Simulation summary

CoCu intermetallic (P2/m, No. 10), (001) surface plane, 12.1 Å slab by MEAM (force field) -> surface energy per unit area 1.41 J/m²
CaCuP (calcium copper phosphide) (P63/mmc, No. 194) by DFT-PBEsol -> density of states N(E) averaged over approximately E_F ± 0.2 eV 0.161 states/eV per atom
(11-20) AlAsGa3P3 surface (R3m, No. 160), 3.9 Å slab by DFT-PBEsol -> surface energy per unit area 0.68 J/m²
c-Si by PET-MAD-S 1.6 (machine-learned potential) -> G_Hill 56.00 GPa, aggregate Young's modulus Y (VRH) 138.2 GPa, C11 141.3 GPa, C12 59.34 GPa, C44 69.02 GPa, Poisson's ratio from the Hill-averaged bulk and shear moduli 0.234 [measured: shear modulus 66.5 GPa, Young's modulus 160 GPa (roughly), C11 165.8 GPa (diamond cubic, single crystal, 298 K, p-type, 410 ohm cm), C12 63.94 GPa (cubic, single crystal, 298 K), C44 79.2 GPa (diamond, single crystal), Poisson's ratio 0.22 (298 K)]
TaNbP2O10 (P4mm) by DFT-PBE -> mean electronic dielectric constant ε_∞ 3.987, directionally averaged long-wavelength refractive index 1.997, optical anisotropy Δn (n_e − n_o) -0.018
rucklidgeite (PbBi2Te4) (R-3m), sheet, 2 layers by rev-vdW-DF2 -> conduction band minimum below the vacuum level 4.63 eV
Li2NbBiO6 (R-3), (11-20) surface, 7.8 Å film by DFT-PBE -> conduction band minimum below the vacuum level 5.90 eV
CoNiB (cobalt nickel boride) (Ima2, No. 46), Mn_{Co}, x_Mn = 12.5% by DFT-r2SCAN -> lattice parameter a 4.187 angstrom, b 4.997 angstrom, length of lattice vector c 4.981 angstrom, mean dopant–neighbour distance over the 15 closest atoms 2.476 angstrom, change in cell volume per atom 1.167 %